Calculated properties

* Ag3ClBr2 (P-3m1, No. 164): GFN1-xTB (tight binding) (remark: without LO-TO splitting) highest Γ-point phonon frequency 184 1/cm
* niobium phosphide (NbP) (I41md, No. 109), +0.75% equibiaxial strain in (100): GGA-PBEsol (remark: without LO-TO splitting) highest Γ-point phonon frequency 387 1/cm; vs measured: unstrained NbP (non-centrosymmetric body-centred tetragonal (NbAs type), I41md): highest zone-centre phonon 389.2 cm⁻¹ (single crystal, 300 K, polarized micro-Raman)
* WGe2 (I4/mmm), at 3 GPa: r²SCAN (remark: without LO-TO splitting) highest Γ-point phonon frequency 280 1/cm
* calcium titanium manganese oxide (Ca2TiMnO6) (P4/mmm, No. 123): PET-OMat-S (machine-learned potential) (remark: not the ground state; without LO-TO splitting) highest Γ-point phonon frequency 722 1/cm
* SnS2O6 (Pa-3, No. 205): DFT-LDA (remark: without LO-TO splitting) highest Γ-point phonon frequency 961 1/cm
* indium gallium aluminum nitride (InGaAl2N4) (I-4, No. 82), ε_[100] = +1.2%, uniaxial: DFT-LDA (remark: without LO-TO splitting) highest Γ-point phonon frequency 718 1/cm
* CsCl-type TmCd: PET-OMat-S (machine-learned potential) (remark: without LO-TO splitting) highest Γ-point phonon frequency 105 1/cm
* hafnium zirconium carbide (Hf3Zr3C4) (P3m1, No. 156): MACE-MPA-0 (machine-learned potential) (remark: without LO-TO splitting) highest Γ-point phonon frequency 595 1/cm
* ScGa3N4 (Pm-3m), +1.5% biaxial strain in the (110) plane: GFN1-xTB (tight binding) (remark: without LO-TO splitting) highest Γ-point phonon frequency 398 1/cm
* tantalum iridium silicide (TaIrSi2) (Pmn21, No. 31): PET-MAD-S 1.6 (machine-learned potential) (remark: without LO-TO splitting) highest Γ-point phonon frequency 381 1/cm
* Sb2Te3 (R-3m, No. 166), ε_[11-20] = -0.75%, uniaxial: PET-OMAD-S+D3(BJ) (machine-learned potential) (remark: without LO-TO splitting) highest Γ-point phonon frequency 164 1/cm; vs measured: unstrained Sb2Te3 (R-3m): highest zone-centre phonon 166.4 cm⁻¹ (Raman)
* yttrium indium nitride (Y2InN3) (P-3m1, No. 164): DFT-LDA (remark: without LO-TO splitting) highest Γ-point phonon frequency 575 1/cm
* cubic CsSnBr3, ε_[110] = -2%, uniaxial: PBE+D3(BJ) (remark: without LO-TO splitting) highest Γ-point phonon frequency 62 1/cm
* Heusler TaRu2Al, pressurized to 15 GPa: PET-OMat-S (machine-learned potential) (remark: without LO-TO splitting) highest Γ-point phonon frequency 329 1/cm
* gallium aluminum phosphide (GaAlP2) (P-4m2, No. 115), +1.5% biaxial (001) strain at constant perpendicular cell length: MACE-MPA-0 (machine-learned potential) (remark: without LO-TO splitting) highest Γ-point phonon frequency 423 1/cm
* cubic perovskite CsCdF3 (Pm-3m, No. 221), -1% equibiaxial strain in (001): r²SCAN (remark: without LO-TO splitting) highest Γ-point phonon frequency 414 1/cm
* Ta2MoHg (Fm-3m): r²SCAN (remark: without LO-TO splitting) highest Γ-point phonon frequency 197 1/cm
* Sn3SeTe2 (P-3m1, No. 164): PET-OMAD-S (machine-learned potential) (remark: without LO-TO splitting) highest Γ-point phonon frequency 136 1/cm
* HfZrGe2O8 (Cmm2, No. 35): MACE-MPA-0+D3(BJ) (machine-learned potential) (remark: without LO-TO splitting) highest Γ-point phonon frequency 785 1/cm
* Mn6FeNi7 intermetallic (P4/mmm, No. 123): MEAM (force field) (remark: without LO-TO splitting) highest Γ-point phonon frequency 304 1/cm
* magnesium cadmium fluoride (MgCdF4) (Cmmm, No. 65): PET-OMAD-S (machine-learned potential) (remark: without LO-TO splitting) highest Γ-point phonon frequency 480 1/cm
* zirconium sulfide (ZrS2), 2D form, +1.5% uniaxial strain along the shortest lattice vector: DFT-LDA (remark: without LO-TO splitting) highest Γ-point phonon frequency 341 1/cm
* niobium zirconium aluminum nitride (NbZr2Al3N6) (P3m1, No. 156): MACE-MPA-0 (machine-learned potential) (remark: without LO-TO splitting) highest Γ-point phonon frequency 666 1/cm
* Lu (P63/mmc, No. 194): PET-OMAD-S (machine-learned potential) (remark: without LO-TO splitting) highest Γ-point phonon frequency 112 1/cm